First-principles data

Ir(acac)2 adsorbed on the Ir(111) surface (acac: acetylacetonate) was studied in optB88-vdW//rev-vdW-DF2 (remark: the same calculation in rev-vdW-DF2 missed its lab check), where its formation energy (against Ir(s), CH4(g), H2O(g) and H2(g)) equals 9.37 eV.
Within r²SCAN, an O atom (neighbours Ga at 1.81 Å (which has 4 O), Zn at 1.92 Å (4 O), In at 2.12 Å (5 O); 3.58 Å from the defect) at an O vacancy holding one H (charge -1; as H on metal; the missing O was bonded to 2 In and 1 Ga; nearest metals Ga at 1.8 Å, In at 2.2 Å, Zn at 2.7 Å, Ga at 3.0 Å and In at 3.2 Å) in amorphous InGaZnO4 of low density (4.75 g/cm³) (remark: not checked against measurements; a learned potential made the glass; it may ionize in a larger cell; metals trap two of the electrons, and in HSE06 such forms are almost never as stable as charge +1; without the cell's charged background, about 0.2 eV higher per unit of positive charge; with the core hole its sign may differ) is found to have an initial-state O 1s binding-energy shift (relative to its element's mean in the defect-free film) of -0.32 eV and an initial-state O 1s binding-energy shift (relative to the same atom without the defect) of -0.61 eV.
Within B2GP-PLYP-D3(BJ)//ωB97X-D3(BJ), gaseous ReOF2 (name: difluorooxorhenium) (remark: not checked against measurements; a ground state's spin is unsure; spin-contaminated) is found to have an anion vertical detachment energy of 2.49 eV.
ZrH3(SH) → ZrH3 + SH (gas phase) was studied in ωB97M-V//ωB97X-D3(BJ) (remark: not checked against measurements), where its bond dissociation energy at 0 K equals 4.00 eV.
Within ωB97M-V/C-PCM//B3LYP-D4, the aqueous-phase reaction between CH3C(O)OOH and Si2H6 forming CH3COOH and SiH3(OSiH3) (1 molar in pure water, molecules treated as undissociated, explicit solvent omitted) (remark: checked against only a few measurements) is found to have a Gibbs energy of reaction at 25 °C of -506.3 kJ/mol.
adsorbed AlCl3I on Al-terminated Al3Ta(110) was studied in rev-vdW-DF2 (remark: some starts fell apart, so it may be short-lived), where its shortest bond from adsorbate Cl to surface Al equals 2.57 Å, its longest Al-Cl bond length within the adsorbate equals 2.20 Å and its Al-I bond length within the adsorbate equals 2.57 Å.
Within r²SCAN, H interstitial in 10:1:1 (In:Ga:Zn) amorphous In-Ga-Zn oxide (EF = E_CBM, μ = ½E(H2)) (remark: a learned potential made the glass; not checked against measurements) is found to have a standard deviation over sites of the formation energy (charge +1) of 0.21 eV and a standard deviation over sites of the formation energy (charge -1, counting only the hydride at -1) of 0.33 eV.
Within r2SCAN+rVV10//rev-vdW-DF2, cyclo[CH2CH2CH2CHCH]* + * → cyclo[CH2CH2CHCHCH]* + H* over Co(0001) (remark: the same calculation in rev-vdW-DF2 missed its lab check) is found to have an activation barrier from the adsorbed reactant of 0.56 eV and an energy of the transition state relative to the gas-phase reactant of -0.79 eV.
Within ωB97M-V//ωB97X-D3(BJ), the gas-phase dissociative ionization e⁻ + SiMe(OMe)3 → Si(OMe)3 + CH3⁺ + 2 e⁻ (remark: not checked against measurements) is found to have a thermochemical threshold energy at 0 K of 13.97 eV.
Within LAK, Chevrel-phase YMo6S8 (DFT-r2SCAN optimised crystal structure) is found to have a product ρλ of resistivity and mean free path (constant mean free path, along a) of 106 ×10⁻¹⁶ Ω m², a product ρλ of resistivity and mean free path (constant mean free path, along c) of 23.0 ×10⁻¹⁶ Ω m² and a product ρλ of resistivity and mean free path (constant mean free path, from the conductivity's mean over directions) of 48.1 ×10⁻¹⁶ Ω m².
Within r²SCAN, AlB2-type MgB2 [#191] is found to have a lattice constant a of 3.0684 Å and a lattice constant c of 3.5112 Å. When MgB2 (P6/mmm) is measured, a = 3.085, c = 3.518 Å (hexagonal AlB2-type, single crystal, single-crystal X-ray diffraction).
Within transition-state theory on rev-vdW-DF2//r2SCAN+rVV10, the reaction Ru(tmm)(CO)3 → Ru(tmm)(CO)3* (between the inhibitors; Ru(tmm)(CO)3 = tricarbonyl(trimethylenemethane)ruthenium) at a full inhibitor layer of pivalic acid (bound by tBuCOOH → C5H9O2* + ½ H2; 3.8 per nm²), less one molecule per cell, on Ru(0001) (clean surface) (1.57 nm² surface unit cell, gas-phase pressure of 10 Pa) (remark: not checked against measurements; from a constrained structure, not a true saddle; the inhibitors move aside, over an unknown barrier; the top may be a constrained point on the way into the layer; with estimated vibrations) is found to have a log10 of the rate constant of the reaction from the adsorbed state in s⁻¹ (250 °C) of 4.7.
Within GGA-PBEsol, the band of the antisymmetric B-H stretch of BH2 bonded to Ge and Si (one mode per cell) at the reacting site after the step BH3(g) + H* → BH2* + H2(g) (at a surface Ge atom next to Si) on H:Si(001)-2×1 (2.4 nm² surface cell) (remark: not checked against measurements; the product may have lower forms) is found to have an infrared intensity (per cell, field normal to the surface) of 3.9 km/mol.
Within harmonic transition-state theory on RPBE//rev-vdW-DF2, the AlF2I* → AlF2* + I* step on the Al-terminated γ-TiAl(110) slab is found to have a log10 of the forward rate constant in s⁻¹ (200 °C) of 10.4, a log10 of the forward rate constant in s⁻¹ (300 °C) of 10.8, a log10 of the forward rate constant in s⁻¹ (400 °C) of 11.1, a log10 of the backward rate constant in s⁻¹ (300 °C, per site at unit coverages) of 11.9 and a log10 of the reaction probability per collision from the gas (300 °C) of 0.0.
an antiparallel PtS2 homobilayer with the stacking sequence AbC AcB (with -4% biaxial strain applied, stacking notation starts at the bottom, capitals mark anions) was studied in LDA (remark: not checked against measurements), where its valence band maximum relative to the vacuum above equals -5.844 eV and its conduction band minimum relative to the vacuum above equals -4.889 eV.
Within PBEsol on HSE06 geometries, P on N's site in wurtzite GaN [P63mc] (charge +1, spin 1/2, about C1 symmetry, nucleus: P with 4 Ga at 2.23 to 2.29 Å, part of the defect and with the most spin) is found to have a net spin on the atom (in its Voronoi cell) of 0.201 electrons.
a V_O+2H complex in a-GaZnO (Ga:Zn = 5:1) (EF at the conduction band edge, referenced to half the total energies of O2 and H2) was studied in r²SCAN (remark: a learned potential made the glass; not checked against measurements), where its standard deviation over sites of the formation energy (charge +2) equals 0.57 eV and its standard deviation over sites of the formation energy (charge 0) equals 0.63 eV.
Within r²SCAN, amorphous indium gallium oxide (2:1 In:Ga) with one O replaced by N (charge +1, as N bonded to an O, with O bonded to Ga at 2.00 Å, In at 2.18 Å, and N bonded to Ga at 1.91 Å, Ga at 1.98 Å, In at 2.13 Å) (remark: a learned potential made the glass) is found to have a O-N bond length of 1.526 Å, a highest harmonic wavenumber of the defect's atoms, with the host held of 840 cm-1, a Bader charge of that O of -0.86 e and a Bader charge of that N of -0.96 e.
a single Al-for-Si substitution 5.0 Å under the mixed Ni–Si termination of NiSi(010) (unit cell with b < a < c) was studied in BEEF-vdW on rescaled rev-vdW-DF2 geometries (remark: the same calculation in rev-vdW-DF2 missed its lab check on pure metals), where its substitution energy (Al taken from solid Al, Si returned to solid Si) equals -0.05 eV.
Within HSE06 on r2SCAN+rVV10 geometries, the 9-cation-layer free-standing (110) slab of NaCl-type AlN (Fm-3m) (clean slab) (remark: not checked against measurements; the k-mesh can miss a band edge) is found to have an ionisation energy (mean of both faces) of 5.19 eV, an electron affinity (mean of both faces) of 2.82 eV and a calculated band gap (counting any surface states) of 2.37 eV.
a C3≡Si• dangling bond near the SiO2/4H-SiC(11-20) interface (0.8 Å into the 4H-SiC from interface 2, Fermi level at the VBM of 4H-SiC, against H2 molecules) was studied in HISS (remark: one site in one model; not checked against measurements), where its formation energy from the H-passivated site (charge +1) equals -0.49 eV, its formation energy from the H-passivated site (charge 0) equals 1.49 eV and its formation energy from the H-passivated site (charge -1) equals 4.92 eV.
Within rev-vdW-DF2, SiBr3 adsorbed on Si-terminated HfSi(210) (axes b < c < a) (remark: this method missed its lab check) is found to have a formation energy (against HBr(g), SiH4(g) and H2(g)) of -4.52 eV.
rutile-phase TiO2 ((100) film strained 50% of the way to the lattice of IrO2, space group Pnn2) was studied in r2SCAN+rVV10 (remark: not checked against measurements; functionals give different space groups), where its mean bond length of Ti equals 1.955 Å, its shortest bond of Ti equals 1.893 Å, its effective coordination number of Ti equals 5.7, its largest displacement of Ti from its ideal site equals 0.11 Å and its largest displacement of O from its ideal site equals 0.01 Å.
an intermediate of the gas-phase ligand exchange Rh(acac)(cod) + AlH3 → RhH(cod) + AlH2(acac) (singlet, with both the old and the new bonds; acac: acetylacetonate, cod: 1,5-cyclooctadiene) was studied in ωB97M-V//ωB97X-D3(BJ) (remark: not checked against measurements), where its enthalpy at 298 K relative to the separated reactants equals -145.5 kJ/mol.